How well do first-principles methods describe BaMnFeF7 (C2/c)?

Volume: calculated: r2SCAN+U 13.51 Å³/atom | expt.: 13.60 Å³/atom (295 K, diffraction)